DFT results

- CaIrO3-type GeMgO3: HSE06 computed widest DOS gap near the Fermi level E_F 4.735 eV, computed highest occupied to lowest unoccupied eigenvalue gap 4.735 eV [lab value: GeMgO3 (Pbca): optical gap = 5.68 eV (polycrystal, 295 K, diffuse reflectance)]